Calculated properties

## RbKMgH4 in I4mm, No. 107, (100) surface plane, 6.1 Å film
GGA-PBEsol results
calculated smallest direct gap: 2.476 eV

## CsCaSbBr6 in P312, No. 149
SCAN+rVV10 results
calculated smallest direct gap: 3.341 eV

## Hf2CN4 in P-3m1, No. 164, (11-20) surface plane, 8.8 Å film
mTASK results
calculated smallest direct gap: 3.332 eV

## NaBH4 in P4_2/nmc, No. 137
HSE06 results
calculated smallest direct gap: 7.689 eV

## CuAlSSe in Cc, No. 9, (010) surface plane, 15.3 Å film
r²SCAN results
calculated smallest direct gap: 2.063 eV

## CaMgF4, (001)-oriented slab, about 8 Å thick (on the ordered crystal's own axes), with Cl for the outermost F
HSEsol results
calculated smallest direct gap: 6.503 eV

## SrTeO4 in P2/c, No. 13, (001) surface plane, 10.6 Å film
HSE06 results
calculated smallest direct gap: 3.955 eV

## InBiTe2 in R-3m, No. 166, (11-20) surface plane, 4.5 Å film
vdW-DF-cx results
calculated smallest direct gap: 0.685 eV

## Cs3H2F in I4/mmm, No. 139, (110) surface plane, 6.1 Å film
HSE06 results
calculated smallest direct gap: 3.551 eV

## CdZn3S4 in Cm, No. 8, (010) surface plane, 7.7 Å film
r²SCAN results
calculated smallest direct gap: 2.881 eV
experiment: Cd0.25Zn0.75S (alloy, P63mc): band gap = 3.2 eV (film, optical absorption)

## SbSeCl in P2_1/m, No. 11
EV93 results
calculated smallest direct gap: 1.372 eV

## K2Na2HgAs2 in R-3m, No. 166, (11-20) surface plane, 8.0 Å film
HISS results
calculated smallest direct gap: 1.078 eV